Task: estimate the r2SCAN result for a neutral Ti interstitial in HfTiZr2O8 (C222) (36-atom cell, from the pure elements) (remark: doubtful: it includes the strain energy of another functional's geometry).
Answer: E_f 1.49 eV

Task: estimate the PBEsol result for the (100) facet of Mg5ZnO6 (#12) (slab thickness = 19.0 Å).
Answer: ⟨d_NN⟩ 2.100 Å, distance between the top and bottom atomic planes of the slab 17.00 Å and shortest interatomic distance 2.081 Å

Q: What does PBE give for the (001) facet of rocksalt YN (#225) (slab thickness = 12.3 Å)?
A: The electron affinity is 2.99 eV.

Task: estimate the PBEsol result for In3AsP2 (P4mm).
Answer: N(E_F) 0.368 states/eV per atom

Task: estimate the LDA+SOC result for the (11-20) surface of GaAlNAs (P3m1) (7.1 Å film).
Answer: IP 5.16 eV

Task: estimate the PET-OMat-S (machine-learned potential) result for ordered VTa0.5Nb0.5O4 (#21).
Answer: S-wave velocity of the polycrystalline material 3.184 km s⁻¹ and elastic-constant Debye temperature T_D 455.1 K

Q: What does B3LYP give for ordered K0.5Na0.5Li3PbO4 (#1) (remark: doubtful)?
A: The calculated largest gap near E_F is 3.187 eV.

Task: estimate the PBEsol result for a neutral In vacancy in InGa2P3 (I-4m2) (30-atom cell, from the pure elements).
Answer: E_f 3.64 eV

Q: What does PBEsol give for a neutral vacant Mo site in MoP (#156) (36-atom simulation cell, +2.4% equibiaxial strain parallel to (0001))?
A: The electronic DOS in a window of about ±0.4 eV centered on the Fermi energy is 0.439 states/eV per atom.

Task: estimate the r2SCAN result for the (11-20) surface of PtCoO2 (R-3m) (7.0 Å film).
Answer: ⟨d_NN⟩ 1.904 Å, distance between the top and bottom atomic planes of the slab 5.680 Å and shortest interatomic distance 1.865 Å

Task: estimate the LDA result for a neutral vacant As site (next to 2 Ga and 2 In) in ordered In0.25Ga0.75As (#38) (32-atom simulation cell) (remark: doubtful).
Answer: total spin moment per cell 0.409 Bohr magnetons and maximum spin magnetic moment on a single atom 0.090 Bohr magnetons

Task: estimate the PBE result for the (110) facet of PdNiAu2 (#123) (slab thickness = 8.3 Å) (remark: doubtful).
Answer: electronic DOS in a window of about ±0.2 eV centered on the Fermi energy 1.289 states/eV per atom

Task: estimate the PBE+D3 result for a neutral vacant Si site in wurtzite SiC (36-atom simulation cell, +1.5% equibiaxial strain parallel to (0001)).
Answer: calculated largest gap near E_F 2.094 eV and calculated HOMO-LUMO gap 0.000 eV
When undoped SiC (2H, P63mc) is measured, the band gap is 3.3 eV (indirect).

Task: estimate the PET-MAD-S 1.6 (machine-learned potential) result for V substituting for Mo in TiMoN2 (P63/mmc) (1 in 8).
Answer: ΔE_sub -1.21 eV

Q: What does PBE give for P substituting for Si in diamond cubic Si (Fd-3m) (1 in 54) (remark: doubtful)?
A: The total spin moment per cell is 0.009 Bohr magnetons and the maximum spin magnetic moment on a single atom is 0.000 Bohr magnetons.

Q: What does PBE+D3(BJ) give for ZrSnS4 (#10)?
A: The volume per atom is 22.2 Å³/atom.

Task: estimate the PBE result for the (11-20) facet of ordered AlAs0.5Sb0.5 (#160) (slab thickness = 6.3 Å) (remark: doubtful: the gap is so narrow that the bands may be crossed or inverted).
Answer: calculated energy gap 0.11 eV

Task: estimate the PBEsol result for FeNi2Al3 (#164).
Answer: mass density 6.057 g/cm³, ⟨d_NN⟩ 2.447 Å, lattice parameter a 4.034 Å, c 4.944 Å, average distance between Fe and its 8 nearest neighbours 2.469 Å and average distance between Ni and its 8 nearest neighbours 2.472 Å

Task: estimate the PBE result for a neutral vacant Hf site in a sheet of HfZrTiSe6 (36-atom simulation cell).
Answer: vacuum work function 5.96 eV

Q: What does SCAN give for ZrTi2N3 (C2/c) (remark: doubtful: it includes the strain energy of another functional's geometry)?
A: The E_f is -1.93 eV per atom.

Task: estimate the r2SCAN result for the (11-20) facet of AgCu (#156) (slab thickness = 6.9 Å).
Answer: electronic DOS in a window of about ±0.2 eV centered on the Fermi energy 0.268 states/eV per atom

Task: estimate the PBEsol result for the (110) facet of chalcopyrite AgInTe2 (slab thickness = 9.3 Å).
Answer: IP 5.21 eV

Task: estimate the PBE result for BaMn2As2 (#139) (remark: not the ground state).
Answer: electronic DOS in a window of about ±0.2 eV centered on the Fermi energy 0.719 states/eV per atom, spin polarisation of the electronic states near the Fermi level -17.98 % and maximum spin magnetic moment on a single atom 2.048 Bohr magnetons
Experiment gives it an ordered moment of 3.88 μB (tetragonal ThCr2Si2-type, for Mn, 10 K, neutron powder diffraction).

Q: What does PBEsol give for the (100) facet of SbVTe4 (#31) (slab thickness = 5.4 Å)?
A: The ⟨d_NN⟩ is 2.619 Å, the distance between the top and bottom atomic planes of the slab is 5.574 Å and the shortest interatomic distance is 2.446 Å.

Q: What does vdW-DF-cx give for ordered Hf0.5Zr0.5S2 (#10) (remark: doubtful)?
A: The m_e* is 0.53 m_e.

Task: estimate the r2SCAN result for CsCl-type CaTl (Pm-3m).
Answer: electronic DOS in a window of about ±0.4 eV centered on the Fermi energy 0.457 states/eV per atom

Task: estimate the TPSS result for a two-dimensional (2D) nanosheet of 4H-SnS2 (4-layer slab).
Answer: electron affinity 5.32 eV
Experimentally, SnS2 (P-3m1) has an electron affinity of 4.16 eV (single crystal, 300 K, slight surface contamination, possible band bending, XPS and IPES).

Q: What does PBE0@PBE give for the (100) facet of beta-Ga2O3 (slab thickness = 6.0 Å)?
A: The calculated direct band gap is 4.724 eV.
When bulk Ga2O3 (β, monoclinic, C2/m) is measured, the smallest direct gap is 4.76 eV.

Task: estimate the r²SCAN+SOC result for the (111) surface of AuSn2 (Fm-3m) (15.4 Å film) (remark: doubtful).
Answer: electronic DOS in a window of about ±0.2 eV centered on the Fermi energy 0.482 states/eV per atom

Task: estimate the WC result for Na at the Ba position in fluorite-type BaCl2 (1/8 substitution) (remark: doubtful).
Answer: total spin moment per cell 0.366 Bohr magnetons and maximum spin magnetic moment on a single atom 0.036 Bohr magnetons

Task: estimate the PBE+D3(BJ) result for Hf2Se3S (Cm).
Answer: E_f -1.43 eV per atom

Task: estimate the PBE result for Sn at the B position (3-fold site) in alpha-BiB3O6 (1/12 substitution) (remark: doubtful: it includes the strain energy of another functional's geometry).
Answer: ΔE_sub 4.67 eV